We ran r²SCAN on a substitutional F impurity at the O site (F<sub>O</sub>) (site 1 of 2) in Mg<sub>2</sub>SiO<sub>4</sub> in P-3m1 (1-in-24 replacement) and found that its total spin magnetic moment of the cell is 1 μB and its largest single-site spin moment (m<sub>max</sub>) is 0.122 μB.

We ran PET-OMat-S (machine-learned potential) on MgCd2ZnTeS3 in P1 and found that its formation energy from the elements is -0.77 eV atom⁻¹.

We ran RPBE+D3 on a 2D sheet of ordered As<sub>2</sub>Te<sub>0.5</sub>Se<sub>2.5</sub> (remark: doubtful) and found that its VBM depth below vacuum is 4.87 eV.

We ran rev-vdW-DF2 on beta-ZrNCl and found that its calculated E<sub>g</sub>^dir is 2.108 eV. Experiment gives it a smallest direct gap of 3.4 eV (at an unstated temperature, by optical absorption).

When GaBNSb in P3m1 is calculated with GGA-PBEsol, the unit-cell parameter a is 3.446 Å and the lattice parameter c is 5.833 Å.

When the neutral Te self-interstitial (Te<sub>i</sub>) in BiSb<sub>3</sub>S<sub>3</sub>Te<sub>3</sub> in Cm (30-atom simulation cell) is calculated with PBE+D3(BJ), the calculated occupied-unoccupied gap is 0.192 eV.

When the (11-20) surface of CuPt-ordered Ga<sub>0.5</sub>Al<sub>0.5</sub>As (slab thickness = 8.0 Å) is calculated with HSE06, the calculated E<sub>g</sub>^dir is 2.200 eV.

We ran PBE+D4 on the (100) surface of ordered Cs<sub>0.5</sub>Rb<sub>0.5</sub>O in Imm2 (slab thickness = 4.2 Å) and found that its calculated bandgap is 0.91 eV.

When the (010) surface of GaAlSe<sub>3</sub> in Cm (slab thickness = 5.7 Å) is calculated with GGA-PBEsol, the ⟨d<sub>NN</sub>⟩ is 2.379 Å, the distance between the top and bottom atomic planes of the slab is 6.703 Å and the shortest interatomic contact is 2.324 Å.

We ran HSE06@PBE on ZrO2 in P42/nmc and found that its calculated E<sub>g</sub>^dir is 6.224 eV. Measurements on ZrO2 (tetragonal, P42/nmc) find a smallest direct gap of 5.87 eV (film, nanostructure, 5 nm layers in Al2O3 nanolaminate, Al2O3 absorption subtracted, optical transmission and reflection).

When the (100) surface of TaVP<sub>2</sub> in Imm2 (slab thickness = 9.6 Å) is calculated with GGA-PBEsol, the ⟨d<sub>NN</sub>⟩ is 2.369 Å, the distance between the top and bottom atomic planes of the slab is 8.250 Å and the shortest interatomic contact is 2.228 Å.

We ran LDA on ordered Ba<sub>0.5</sub>Sr<sub>0.5</sub>Zr<sub>0.5</sub>Ti<sub>0.5</sub>O<sub>3</sub> in Pmmm (remark: doubtful: the cell and its end members may not have kept one structure) and found that its mixing energy relative to Ba<sub>2</sub>ZrTiO<sub>6</sub> and Sr<sub>2</sub>ZrTiO<sub>6</sub> in the P4/mmm structure is 2.559 meV atom⁻¹.

When In<sub>5</sub>N<sub>2</sub>P<sub>3</sub> in Imm2 is calculated with GGA-PBEsol, the incompressibility is 82 GPa.

When the (11-20) surface of InGaP2 in P3m1 (4.0 Å film) is calculated with GGA-PBE, the VBM depth below vacuum is 5.66 eV.

When the (110) surface of Cu2InAl3 in Fmm2 (8.6 Å film) is calculated with GGA-PBEsol (remark: doubtful), the DOS within ~0.2 eV of E<sub>F</sub> is 0.358 states/eV per atom.

We ran GGA-PBEsol on ordered BaTe<sub>0.5</sub>S<sub>0.5</sub> in P4/mmm and found that its ⟨ε<sub>∞</sub>⟩ is 5.700 and its isotropically averaged refractive index n(λ → ∞) is 2.388.